HSE03 gives monoclinic TaVO5 in C2/m a calculated band gap of 2.6 eV.
Measurements on KMgBi (P4/nmm) find a band gap of 0.02 eV (single crystal, 5.2 K, scanning tunnelling spectroscopy). GW (G0W0 from PBE) gives tetragonal KMgBi in P4/nmm a calculated band gap of 0.9 eV.
Measurements on unstrained SnSe (orthorhombic GeS type, Pnma) find a band gap of 0.9 eV. rev-vdW-DF2 gives alpha-SnSe (+2.25% axial strain in the [010] direction) a calculated band gap of 0.7 eV.
As measured, GaN (P63mc) has a band gap of 3.39 eV (wurtzite, 298 K). GW (G0W0 from PBE) predicts that GaN has a calculated band gap of 2.8 eV.
r²SCAN+rVV10 predicts that monoclinic B2NP in Cm (+2.4% axial strain in the [001] direction) has a calculated band gap of 0.0 eV.
PBE0 predicts that tetragonal LiZnNbO4 in P4_322 (lattice fixed to that of LiMnNbO4) has a calculated band gap of 6.4 eV.
DFT (PBEsol) predicts that trigonal NbTi2W3N6 in P3m1 (at a pressure of 5 GPa) has a calculated band gap of 0.0 eV.
HSE06 hybrid DFT predicts that hexagonal WSTe in P-6m2 (remark: doubtful: the gap is so narrow that the bands may be crossed or inverted) has a calculated band gap of 0.1 eV.
DFT (PBEsol) gives TaNbCrN3 in Imm2 a calculated band gap of 0.0 eV.
As measured, unstrained InGaZnO4 (R-3m) has a band gap of 3.27 eV (powder, optical gap). DFT (PBEsol) gives rhombohedral InGaZnO4 in R3m (-3% axial strain in the [0001] direction) a calculated band gap of 1.2 eV.
PW91 predicts that cubic Mo3Ni in Pm-3m has a calculated band gap of 0.0 eV.
When Al0.5In0.5N (alloy, wurtzite, P63mc) is measured, the optical gap is 2.56 eV (film, sputtered on sapphire, degenerate n-type 10^20-10^21 cm-3, Burstein-Moss shifted). HSE06@PBE gives rhombohedral ordered Al0.5In0.5N in R3m (biaxially strained by +2% in the (0001) plane, cell otherwise fixed) a calculated band gap of 1.8 eV.